DFT results

HfGeSi4N8 in Pm by PBEsol => volume 11.8 Å³/atom
VSe2 (vanadium(IV) selenide) in R3m, at 0.5 GPa by r2SCAN+D3(BJ) => volume 20.0 Å³/atom
Sn7S6Te in R-3m by PBEsol => volume 24.6 Å³/atom
CdBe7S5Se3 in P3m1 by SevenNet-0 (machine-learned potential) => volume 16.7 Å³/atom
MgCdPt4Ga2 in Cmmm by PBEsol => volume 15.2 Å³/atom
Ag5SbTe4 in C2/m by SOGGA => volume 24.1 Å³/atom
BeCdZnSe3 in Imm2, -2.4% uniaxial strain along [010] by MACE-MPA-0 (machine-learned potential) => volume 23.0 Å³/atom
β-arsenic(III) telluride, +0.8% uniaxial strain along [0001] by SCAN+rVV10 => volume 27.8 Å³/atom [lab value: unstrained As2Te3 (C2/m): volume = 28.47 Å³/atom (diffraction)]
NaAlAsH in P63mc by r²SCAN => volume 18.6 Å³/atom
MgZn5Se2Te4 in P3m1, +2.25% uniaxial strain along [1-100] by PBEsol => volume 27.1 Å³/atom
YAg3Al2 in Cmmm by BEEF-vdW => volume 19.7 Å³/atom
ordered In0.5Al0.5Te in R-3m by r²SCAN => volume 28.8 Å³/atom
CdSn4Se5 in I4/mmm by HSE06 => volume 26.8 Å³/atom
paramelaconite (Cu4O3), -0.75% uniaxial strain along [100] by PBEsol (remark: doubtful) => volume 11.7 Å³/atom [lab value: unstrained Cu4O3 (I41/amd): volume = 12.09 Å³/atom (diffraction)]
Zr3NbAl2C2 in P3m1 by PBEsol => volume 16.2 Å³/atom
InGa3N2As2 in R3m, at 12 GPa by r²SCAN => volume 15.3 Å³/atom